crystal  space group  system  method  result  experimental value
TiTaVC2  R3m  -  PET-OMAD-S (machine-learned potential)  Voigt–Reuss–Hill shear modulus 116.6 GPa; aggregate Young's modulus Y (VRH) 294.5 GPa; elastic tensor component C11 409.3 GPa; elastic tensor component C12 96.08 GPa; elastic tensor component C13 120.2 GPa; elastic tensor component C33 372.0 GPa  -
zinc blende CdSe  -  at 3 gigapascals  DFT-PBEsol  Voigt–Reuss–Hill shear modulus 13.28 GPa; aggregate Young's modulus Y (VRH) 37.34 GPa; elastic tensor component C11 75.19 GPa; elastic tensor component C12 61.05 GPa; elastic tensor component C44 20.24 GPa  CdSe (F-43m): Young's modulus = 53 GPa (film, on GaSb (211)B substrate, nanoindentation); CdSe (P63mc) at ambient pressure: shear modulus = 15.3 GPa
rock-salt LiCl  Fm-3m  -  PET-OMAD-S (machine-learned potential)  Voigt–Reuss–Hill shear modulus 23.37 GPa; aggregate Young's modulus Y (VRH) 57.05 GPa; elastic tensor component C11 62.24 GPa; elastic tensor component C12 19.95 GPa; elastic tensor component C44 24.98 GPa; Poisson's ratio (Hill) 0.221  shear modulus = 19.23 GPa (rock salt, 295 K, Hill average of single-crystal constants, ultrasonic pulse), Young's modulus = 47.97 GPa (NaCl structure, polycrystal, 298 K, Voigt-Reuss-Hill average of single-crystal constants, from single-crystal elastic constants), C11 = 49.4 GPa (rock-salt, single crystal, 298 K), C12 = 23.8 GPa, C44 = 24.9 GPa (300 K), Poisson's ratio = 0.248 (rock salt, 295 K, Hill average of measured single-crystal constants, ultrasonic pulse)
ordered KLiTe₀.₅S₀.₅  Imma  -  PET-OMAD-S (machine-learned potential)  Voigt–Reuss–Hill shear modulus 13.88 GPa; aggregate Young's modulus Y (VRH) 34.07 GPa; highest Γ-point phonon frequency of the simulation cell 374.7 cm⁻¹; energy of mixing ΔE_mix (reference states: KLiTe and KLiS, both in space group P4/nmm) 28.25 meV/atom; Poisson's ratio (Hill) 0.227; longitudinal wave speed cL in a polycrystal 3.780 km s⁻¹  -
Ga4As3P  P-43m  -  DFT-PBEsol  Voigt–Reuss–Hill shear modulus 45.53 GPa; aggregate Young's modulus Y (VRH) 113.1 GPa; highest Γ-point phonon frequency of the simulation cell 336.5 cm⁻¹; energy of mixing ΔE_mix (reference states: GaAs and GaP, both in space group F4̄3m) 6.051 meV/atom; Poisson's ratio (Hill) 0.242; empirical Vickers hardness estimate 6.876 GPa  -
ScYGaN₃  P3m1  with the lattice vectors of ScInGaN₃  DFT-PBEsol  Voigt–Reuss–Hill shear modulus 111.2 GPa; aggregate Young's modulus Y (VRH) 288.7 GPa; elastic tensor component C11 412.9 GPa; elastic tensor component C12 170.6 GPa; elastic tensor component C13 135.2 GPa  -
arsenopyrite-type OsAsS  -  -  DFT-PBEsol  Voigt–Reuss–Hill shear modulus 123.6 GPa; aggregate Young's modulus Y (VRH) 305.0 GPa; Poisson's ratio (Hill) 0.234; longitudinal wave speed cL in a polycrystal 5.923 km s⁻¹; isotropic aggregate VS 3.490 km s⁻¹  -
ordered CdTe₀.₇₅S₀.₂₅  P4̄3m  -  PET-OMAD-S (machine-learned potential)  Voigt–Reuss–Hill shear modulus 12.44 GPa; aggregate Young's modulus Y (VRH) 34.05 GPa; highest Γ-point phonon frequency of the simulation cell 235.0 cm⁻¹; energy of mixing ΔE_mix (reference states: CdTe and CdS, both in space group F4̄3m) 24.67 meV/atom; Poisson's ratio (Hill) 0.369; longitudinal wave speed cL in a polycrystal 3.248 km s⁻¹  -